When orthorhombic NaLaHf2O6 (space group Pmn2_1) is calculated with HSE06, the computed minimum direct band gap is 5.74 eV.

We ran HSE06 on orthorhombic Ba4SiTeSe (space group I2_12_12_1) and found that its computed minimum direct band gap is 0.93 eV.

When Cs3IrSn12 (space group Fm-3) is calculated with r2SCAN+rVV10, the computed minimum direct band gap is 0.71 eV.

We ran HSE06 on rhombohedral SrPdF6 (space group R-3) and found that its computed minimum direct band gap is 4.56 eV and its computed fundamental gap including spin–orbit effects is 4.48 eV.

When trigonal GaAl3Te4 (space group P3m1) is calculated with HSE06, the computed minimum direct band gap is 2.13 eV and the computed fundamental gap including spin–orbit effects is 1.35 eV.

We ran HSE06 on monoclinic As2Se3 and found that its computed minimum direct band gap is 2.31 eV and its computed fundamental gap including spin–orbit effects is 1.97 eV. Measurements on it find an optical gap of 2.0 eV (monoclinic, single crystal, 10 K, direct-transition fit to absorption edge). Measurements on As2Se3 (phase not stated) find a smallest direct gap of 2.2 eV (single crystal, optical absorption and photoconduction).

When CuSO4·H2O (space group P-1) is calculated with HSE06, the computed minimum direct band gap is 4.24 eV.

When tetragonal NaGaSi2O6 (space group I4_1/a) is calculated with HSE06, the computed minimum direct band gap is 5.97 eV.

When monoclinic LiAgMgGaAlS5 (space group P2_1) is calculated with HSE06, the computed minimum direct band gap is 3.67 eV, the density ρ is 3.10 g/cc and the energy above the lowest-energy combination of other phases is 15 meV/atom.

We ran HSE06 on Li2ZnMn3O8 (space group P213) and found that its computed minimum direct band gap is 3.66 eV.

When trigonal Mg3B14C6N8 (space group P-3) is calculated with HSE06, the computed minimum direct band gap is 2.58 eV.

When orthorhombic Cu2SiS3 (space group Imm2) is calculated with r²SCAN, the computed minimum direct band gap is 0.44 eV. As measured, Cu2SiS3 (Cc) has a band gap of 2.56 eV (powder).